Calculated properties

Q: What does GFN1-xTB (tight binding) give for InAl5As6 (P3m1)?
A: The volume is 22.4 A^3/atom.

Q: What does PBEsol give for ordered Hf$_{0.25}$Zr$_{0.75}$O$_{2}$ (I-42m)?
A: The computed largest spacing between adjacent energy levels near the Fermi level is 4.090 eV and the computed energy separation between the highest filled and lowest empty states is 4.090 eV.

Task: estimate the PBEsol result for ordered Hf$_{0.25}$Zr$_{0.75}$C (Pm-3m).
Answer: electronic DOS in a window of about ±0.4 eV centered on the Fermi energy 0.159 states/eV per atom and energy of mixing ΔE$_{mix}$ (reference states: ZrC and HfC, both in space group Fm-3m) 3.335 meV/atom

Task: estimate the PBE result for the (100) surface of YCuCoP2 (I-4m2) (7.7 Å film).
Answer: average nearest-neighbor distance ⟨d$_{NN}$⟩ 2.359 angstrom, slab thickness d between the centres of the outermost atoms 6.102 angstrom and min. internuclear distance 2.179 angstrom

Q: What does PBE give for the (010) surface of Ge5STe4 (Cm) (4.2 Å film)?
A: The E$_{vac}$ − E$_{VBM}$ is 4.75 eV.

Q: What does PBE give for a neutral Te-on-Se antisite (3-fold site) in a sheet of Bi4Te3Se3 (20-atom cell) (remark: doubtful)?
A: The EA is 4.72 eV.

Task: estimate the optB88-vdW result for the MoRu(11-20) surface (P-6m2) (4.1 Å film).
Answer: computed band gap 0.00 eV
Experiment gives bulk Mo0.5Ru0.5 (alloy) a band gap of 0 eV (a metal, no gap).

Q: What does PBEsol give for the RuCo$_{6}$(001) surface (C2/m) (5.5 Å film)?
A: The magnetic moment is 1.40 μB/atom.

Q: What does r²SCAN give for Ga substituting for Zn in MgZnO2 (P3m1) (1 in 9)?
A: The substitutional energy is 0.42 eV.

Q: What does LDA give for N substituting for O (site 3 of 3) in GeSi2O6 (C2) (16.7% N)?
A: The computed largest spacing between adjacent energy levels near the Fermi level is 3.313 eV and the computed energy separation between the highest filled and lowest empty states is 0.227 eV.

Q: What does PBEsol give for a neutral phosphorus vacancy defect (site 6 of 7) in GaAl$_{6}$P$_{7}$ (Cm) (42-atom cell)?
A: The net spin magnetisation per cell is 1 μ_B and the maximum site-projected spin moment is 0.093 μ_B.

Task: estimate the PBEsol result for HfTaNbC$_{3}$ (Imm2).
Answer: E$_{form}$ -0.79 eV per atom

Q: What does PBEsol give for Pd substituting for Au in AuSb2 (Pa-3) (1 in 8)?
A: The electronic DOS in a window of about ±0.4 eV centered on the Fermi energy is 0.412 states/eV per atom.

Task: estimate the rev-vdW-DF2 result for substitutional bismuth on the platinum site in NbPt$_{2}$Se$_{6}$ (P-3m1) (12.5% Bi).
Answer: electronic DOS in a window of about ±0.4 eV centered on the Fermi energy 0.387 states/eV per atom

Q: What does PBEsol give for CoNi$_{2}$ (C2/m)?
A: The min. internuclear distance is 2.407 angstrom.

Task: estimate the PBEsol result for ordered Ta$_{0.5}$Nb$_{0.5}$AsSb$_{0.5}$P$_{0.5}$ (Cm).
Answer: volume 18.4 A^3/atom

Task: estimate the AM05+SOC result for ordered Sn$_{0.5}$Si$_{0.5}$ (R3m).
Answer: electronic DOS in a window of about ±0.4 eV centered on the Fermi energy 0.193 states/eV per atom

Q: What does PBE give for Ga substituting for Hg in AgCuHgI4 (P222) (1 in 4)?
A: The lattice constant a is 6.261 angstrom, the b is 6.423 angstrom, the c-axis lattice parameter is 6.503 angstrom, the mean dopant-site bond length (CN = 4) is 2.845 angstrom and the relative change in volume per atom is -0.014 %.

Q: What does PBE+D3 give for a neutral germanium vacancy defect (site 2 of 2) in ordered Sn$_{0.25}$Ge$_{0.5}$Si$_{0.25}$O$_{2}$ (P2) (24-atom cell)?
A: The computed largest spacing between adjacent energy levels near the Fermi level is 1.481 eV and the computed energy separation between the highest filled and lowest empty states is 0.089 eV.

Task: estimate the HSE06@PBE result for the lutetium oxyfluoride(0001) surface (R-3m) (18.6 Å film).
Answer: computed band gap 6.19 eV

Task: estimate the PBEsol result for substitutional indium on the silicon site in ordered Ge$_{0.5}$Si$_{0.5}$O$_{2}$ (Cmmm) (1 in 4) (remark: doubtful).
Answer: substitutional energy 6.01 eV

Q: What does PBE+D3(BJ) give for a neutral germanium-on-magnesium antisite defect in magnesium metagermanate (C2/m) (30-atom cell, from the pure elements) (remark: doubtful: it includes the strain energy of another functional's geometry)?
A: The defect formation energy is 4.68 eV.

Q: What does LDA give for the cesium oxide(11-20) surface (R-3m) (10.7 Å film)?
A: The EA is 0.92 eV.
In experiments on Cs2O (R-3m), the electron affinity is 0.6 eV (n-type).

Task: estimate the PBEsol result for substitutional tin on the arsenic site in ordered Ta$_{0.5}$Nb$_{0.5}$As$_{0.5}$P$_{0.5}$ (Imm2) (20% Sn).
Answer: electronic DOS in a window of about ±0.4 eV centered on the Fermi energy 0.308 states/eV per atom

Task: estimate the MACE-MPA-0 (machine-learned potential) result for Co4HfZrSi3Ge (Amm2).
Answer: volume 13.8 A^3/atom

Task: estimate the PBE result for the rock-salt calcium selenide(110) surface (Fm-3m) (8.4 Å film).
Answer: average nearest-neighbor distance ⟨d$_{NN}$⟩ 2.863 angstrom, slab thickness d between the centres of the outermost atoms 6.440 angstrom and min. internuclear distance 2.834 angstrom

Q: What does PBE give for monoclinic AlNbO4 (C2/m)?
A: The E$_{form}$ is -2.87 eV per atom.

Q: What does LDA give for a sheet of GaSe (P-6m2) (1 layer)?
A: The computed band gap is 1.89 eV.
Measurements on GaSe (single tetralayer (Se-Ga-Ga-Se), P-6m2) find an optical gap of 3.3 eV (monolayer, cathodoluminescence).

Task: estimate the r²SCAN result for the BaAu$_{2}$PbO$_{4}$(010) surface (C2/m) (3.8 Å film).
Answer: EA 4.84 eV

Q: What does r²SCAN give for Zr$_{3}$CN$_{2}$ (P6$_{3}$22)?
A: The electronic DOS in a window of about ±0.4 eV centered on the Fermi energy is 0.278 states/eV per atom.

Task: estimate the r²SCAN+rVV10 result for Co$_{3}$Ir (P6$_{3}$/mmc).
Answer: electronic DOS in a window of about ±0.2 eV centered on the Fermi energy 0.813 states/eV per atom, spin polarisation near the Fermi level -52.64 % and maximum site-projected spin moment 1.960 μ_B

Task: estimate the PET-OMAD-S (machine-learned potential) result for hafnium monosilicide (P6$_{3}$/mmc).
Answer: E$_{form}$ -0.49 eV per atom
Experimentally, HfSi (Pnma) has a formation enthalpy of -34 kcal/mol, or -0.737 eV/atom (298 K, listed as formation energy).